Computed values

[PET-OMat-S (machine-learned potential)] Na2Re2AsP (P4mm, No. 99): compression modulus = 59 GPa
[DFT-PBEsol] HfZr3Se8 (I-42m, No. 121): atomic volume = 23 Å³ per atom
[rVV10] NbMoTe4 (P-6m2, No. 187): crystallographic density D_x = 7.125 g cm⁻³, mean NN distance = 2.804 Å, unit cell dimension a = 3.691 Å, length of lattice vector c = 13.81 Å, mean bond length between the Te site and its 3 nearest neighbours = 2.804 Å
[PBE0@PBE] MoSSe (P-6m2, No. 187): theoretical electronic band gap = 1.9 eV; vs experimental value: MoSSe (P3m1): band gap 1.96 eV (film, 1 layer, 13 K, scanning tunnelling spectroscopy)
[rigid-ion Morse (force field)] Ba3SnTi2O9 (P4/mmm, No. 123), +1% biaxial strain in the (100) plane: E_strained − E_unstrained = 1.980 meV per atom, mean in-plane stress σ_∥ (positive = tensile) = 2.356 GPa
[DFT-r2SCAN] Pb2ZrTiO6 (Pmm2, No. 25): formation energy = -2.7 eV/atom
[r²SCAN+rVV10] Sc2AlN3 (Immm, No. 71), +3% biaxial strain in the (001) plane, other dimensions held (remark: doubtful): electron effective mass = 0.35 m₀
[DFT-PBEsol] GaTaCGe (P3m1, No. 156), at 1.5 GPa: near-Fermi-level density of states (DOS, window half-width ≈ 0.2 eV) = 0.373 states/eV per atom
[DFT-PBE] CuGaAsF (I2_12_12_1, No. 24): theoretical electronic band gap = 0.4 eV
[DFT-PBEsol] KNa4AgSb2 (R-3m, No. 166): crystallographic density D_x = 3.449 g cm⁻³, mean NN distance = 3.025 Å, unit cell dimension a = 5.337 Å, length of lattice vector c = 28.25 Å, mean bond length between the Ag site and its 2 nearest neighbours = 2.629 Å
[DFT-PBE] Ge2SnN4 (Cc, No. 9): electron effective mass = 0.17 m₀
[B3LYP] wurtzite BN: theoretical electronic band gap = 7.3 eV; vs experimental value: BN (h-BN, P63/mmc): band gap 5.97 eV (approximate)
[DFT-PBEsol] RuFe3Sn4 (R3, No. 146): magnetic moment = 0.6 μ_B/atom
[DFT-r2SCAN] Mo2SeTe3 (P2_1/m, No. 11): theoretical electronic band gap = 0.0 eV
[DFT-r2SCAN] Zr3HfO8 (Pmm2, No. 25), +1% uniaxial strain along [001]: atomic volume = 11 Å³ per atom
[DFT-PBE] Cs3AuTe (P63/mmc): theoretical smallest valence-to-conduction band gap at the same k-point = 2.032 eV
[DFT-PBE] ScGaO3 (Pnma, No. 62), +1.5% uniaxial strain along [001], other dimensions held: E_strained − E_unstrained = 2.148 meV per atom, axial stress under uniaxial loading (tensile positive) = 4.698 GPa
[DFT-PBE] Hf2NbTiO8 (P-42m, No. 111), +0.8% uniaxial strain along [001]: unit cell dimension a = 5.078 Å, length of lattice vector c = 5.052 Å, crystallographic density D_x = 7.976 g cm⁻³, mean NN distance = 1.977 Å, shortest bond length from Nb to its first coordination sphere = 2.018 Å, longest Nb bond length in the first coordination shell = 2.018 Å
[WC] wurtzite MgO, +3.38% shear strain between [1-100] and [11-20]: theoretical smallest valence-to-conduction band gap at the same k-point = 3.371 eV; vs experimental value: unstrained MgO (Fm-3m): band gap 7.6 eV
[DFT-PBEsol] Pb2ZrSnO6 (Amm2, No. 38), -2% biaxial strain in the (100) plane: electron effective mass = 0.44 m₀
[DFT-r2SCAN] Co3Ni4Al4 (P3m1, No. 156) (remark: doubtful: it includes the strain energy of another functional's geometry): formation energy = -0.3 eV/atom
[optB88-vdW] HfZr2WF12 (R-3m, No. 166), +1.5% uniaxial strain along [1-100], other dimensions held: near-Fermi-level density of states (DOS, window half-width ≈ 0.4 eV) = 0.528 states/eV per atom
[MACE-MPA-0 (machine-learned potential)] CoNiCu2 (R-3m, No. 166) (remark: without LO-TO splitting): top zone-centre optical mode = 252 cm⁻¹
[DFT-PBEsol] Ca3AsPO8 (R3m, No. 160), +3% uniaxial strain along [11-20], other dimensions held: mean NN distance = 1.779 Å, shortest bond length from O to its first coordination sphere = 1.542 Å, longest O bond length in the first coordination shell = 1.712 Å